Experimentally, CsO4Br (I41/amd) has a volume of 20.42 Å³/atom (diffraction). With hybrid DFT (HSE06), we obtain for CsO4Br (I41/amd) an average volume per atom of 21.3 Å³ per atom.

Calculations on Pb2SnSi3C4Ge2 (P1, triclinic) with PET-OMat-S (machine-learned potential) yield an average volume per atom of 17.7 Å³ per atom.

With PET-MAD-S 1.6 (machine-learned potential), we obtain for Hg2Cd2STe3 (R3m, rhombohedral) an average volume per atom of 32.9 Å³ per atom.

Calculations on W3V5 (Cmmm, orthorhombic) with DFT (r2SCAN) yield an average volume per atom of 14.3 Å³ per atom.

Calculations on Sc4Ru3Fe (I4/mmm) with DFT (PBEsol) yield an average volume per atom of 15.7 Å³ per atom.

Experiment gives CoCa2O3 (Cm) a volume of 19.71 Å³/atom (diffraction). With rigid-ion Morse (force field), we obtain for CoCa2O3 (Immm, orthorhombic) (remark: doubtful: it relaxed to a cell whose proportions differ from the given one's by over 8%) an average volume per atom of 12.8 Å³ per atom.

Calculations on Cs2InBiI6 (R3) with DFT (PBEsol) yield an average volume per atom of 47.0 Å³ per atom.

Calculations on AlCuTi2 (P21/m, monoclinic) with EAM (force field) (remark: doubtful: it relaxed to a cell whose proportions differ from the given one's by over 8%) yield an average volume per atom of 16.0 Å³ per atom.